| Formula | Space group | System | Method | Remark | Result | expt. |
|---|---|---|---|---|---|---|
| strontium aluminum tin oxide (SrAl₂SnO₆) | #146 | - | DFT-PBE | - | density 5.344 g/cm³; mean distance to the nearest neighbour 1.977 Å; lattice constant a 5.288 Å; lattice constant c 13.72 Å; mean distance from the Sr site to its 6 nearest neighbours 2.530 Å | - |
| Mo₄S₃Se₅ | #156 | - | HSE06@PBE | - | calculated smallest direct gap 1.438 eV | - |
| ferroelectric sodium nitrite | - | - | DFT-PBEsol | - | lattice constant a 3.547 Å; lattice constant b 5.418 Å; lattice constant c 5.522 Å; density 2.159 g/cm³; mean distance to the nearest neighbour 1.566 Å | a = 3.502, b = 5.379, c = 5.521 Å (30 K, diffraction, on the paper's own axes), density = 2.168 g/cm³ (β, 298 K) |
| indium gallium nitride (In₃GaN₄) | #6 | under uniaxial strain of +3% in the [010] direction | GFN1-xTB (tight binding) | - | volume 16.3 Å³ per atom | - |
| InGa3O6 | R32 | - | DFT-PBEsol | - | formation energy -1.84 eV per atom | - |
| lithium strontium indium telluride (Li₃SrInTe₄) | #215 | - | GW (G0W0 from PBE) | - | calculated band gap 2.06 eV | - |
| simple cubic germanium | - | - | DFT-PBE | - | density of states within about 0.4 eV of the Fermi level 0.481 states/eV per atom; highest zone-centre vibration of the computed cell 134.4 cm⁻¹ | - |
| GaAlP2 | P3m1 | -1.5% uniaxial strain along [11-20] | PET-OMat-S (machine-learned potential) | - | energy relative to the unstrained cell 1.895 meV/atom; uniaxial stress, positive in tension -1.963 GPa | - |
| Cu₃PSb | #187 | at p = 15 GPa | DFT-PBEsol | - | calculated band gap 0.00 eV | - |
| Li2RhGa | F-43m | - | DFT-PBE | - | density of states within about 0.2 eV of the Fermi level 0.333 states/eV per atom; mean Fermi velocity 7.718 10⁵ m/s | - |
| GeZrO₄ | #7 | - | MACE-MPA-0 (machine-learned potential) | - | lowest optical phonon at the zone centre (negative if imaginary) 89.05 cm⁻¹ | - |
| YGa3Al2N6 | P3m1 | - | DFT-PBEsol | - | volume 12.0 Å³ per atom | - |
| Zr₅C₂N₃ | #12 | under uniaxial strain of -0.75% in the [100] direction | DFT-PBEsol | - | volume 12.1 Å³ per atom | - |
| Sn₃Hf₃P₅N₃ | #174 | - | MACE-MPA-0 (machine-learned potential) | - | lowest optical phonon at the zone centre (negative if imaginary) -120.8 cm⁻¹ | - |
| cubic monostrontium ruthenate | #221 | at p = 5 GPa | DFT-PBE | - | density of states within about 0.2 eV of the Fermi level 0.554 states/eV per atom; spin polarisation near the Fermi level 4.42 %; largest spin moment on one atom 0.858 μB | SrRuO3 (perovskite, Pnma) at ambient pressure: ordered moment = 1.4 μB (for Ru, neutron diffraction) |
| CaSrNF | #160 | - | DFT-PBEsol | - | lattice constant a 3.619 Å; lattice constant c 17.79 Å; density 3.969 g/cm³; mean distance to the nearest neighbour 2.496 Å; shortest distance from F to its first shell of neighbours 2.636 Å; longest distance from F to its first shell of neighbours 2.696 Å | - |
| zinc-blende cadmium(II) sulfide | #216 | at p = 4 GPa | DFT-PBE | doubtful | static dielectric constant 9.3 | CdS (P63mc) at ambient pressure: static permittivity = 9.4 |
| KTiOTe | #25 | (010) plane strained biaxially by -1% | DFT-PBE | - | density of states within about 0.2 eV of the Fermi level 0.621 states/eV per atom; mean Fermi velocity 1.912 10⁵ m/s; spin polarisation near the Fermi level 80.49 %; largest spin moment on one atom 0.913 μB; energy relative to the unstrained cell 1.236 meV/atom; mean in-plane stress, positive in tension -0.712 GPa | - |
| γ-titanium monoaluminide | #123 | - | DFT (LDA) | - | volume 15.2 Å³ per atom | - |
| Sn2CdSeTe2 | P3m1 | on the lattice of Sn2GeSeTe2 | DFT-PBE | - | elastic constant C11 50.78 GPa; elastic constant C12 29.72 GPa; elastic constant C13 8.62 GPa; elastic constant C33 14.97 GPa; elastic constant C44 -12.26 GPa | - |
| 24R-carborundum | - | - | DFT (LDA) | - | lattice constant a 3.059 Å; lattice constant c 60.01 Å; density 3.286 g/cm³; mean distance to the nearest neighbour 1.873 Å; shortest distance from Si to another atom 1.872 Å | a = 3.08, c = 68 Å (27R); SiC (6H, P63mc): density = 3.21 g/cm³ (calculated from cell, X-ray) |
| SnGe₂O₆ | #5 | (001) plane strained biaxially by -2.4% | PET-OMat-S (machine-learned potential) | - | energy relative to the unstrained cell 3.071 meV/atom; mean in-plane stress, positive in tension -1.325 GPa | - |
| yttrium(III) oxide (Y₂O₃) | #132 | - | DFT (LDA) | - | volume 15.1 Å³ per atom | Y2O3 (Ia-3): volume = 14.87 Å³/atom (diffraction) |
| hafnium cobalt nickel silicide (HfCoNi₂Si₄) | #6 | - | WC | - | density of states within about 0.2 eV of the Fermi level 0.454 states/eV per atom | - |